Calculated properties

PdPt3SiGe3 (I4mm, No. 107) was studied in PBE, where its volume equals 16.0 Å³/atom.

beta-SiC was studied in PBE0@PBE, where its calculated band gap equals 2.89 eV. As measured, SiC (F-43m) has a band gap of 2.4 eV (3C, 300 K).

Within r2SCAN, Sb_Nb in TaNb2N3 (P-6m2, No. 187) (1/8 substitution) is found to have a density of states within about 0.4 eV of the Fermi level of 0.120 states/eV per atom.

Within EAM (force field), the (100) surface of TaMo (Cmmm) (11.2 Å film) is found to have a surface energy of 2.49 J/m2.

Neutral V_Sr in C15 SrPd2 (24-atom cell, Pd-rich growth conditions) was studied in PBE (remark: doubtful: it includes the strain energy of another functional's geometry), where its formation energy equals -0.40 eV.

Bi_Zr in Ba2ZrSnO6 (P4/mmm, No. 123) (1/4 substitution) was studied in PBEsol (remark: doubtful), where its substitution energy equals 8.28 eV.

A two-dimensional structure of 3R-GaSe (thickness of 2 layers) was studied in r2SCAN, where its calculated band gap equals 1.94 eV. As measured, GaSe (R3m) has a band gap of 2.3 eV (film, doped, 3 layers, 77 K, Scanning tunnelling spectroscopy).

Al substituting for Mn in H4FeMnO4 (P2/m) (1 in 4) was studied in rVV10 (remark: not the ground state), where its net spin moment of the cell equals 30.07 μB and its largest spin moment on one atom equals 4.151 μB.

A two-dimensional structure of NbSe2 (P6_3/mmc, No. 194) (thickness of 4 layers) was studied in optB88-vdW, where its density of states within about 0.2 eV of the Fermi level equals 0.882 states/eV per atom.

Within r²SCAN+rVV10, Si_Sb (site 2 of 2) in a sheet of GeSb2Te4 (x_Si = 25%) is found to have a calculated widest gap near the Fermi level of 0.459 eV and a calculated gap between filled and empty levels of 0.000 eV.

A two-dimensional structure of In6Se5S (Cm, No. 8) (thickness of 2 layers) was studied in rev-vdW-DF2, where its hole mass (harmonic mean over directions) equals 3.059 m_e.

Within PBE, a (11-20) slab of Ti2C (R-3m, No. 166) (d_slab = 4.6 Å) is found to have a work function of 3.27 eV.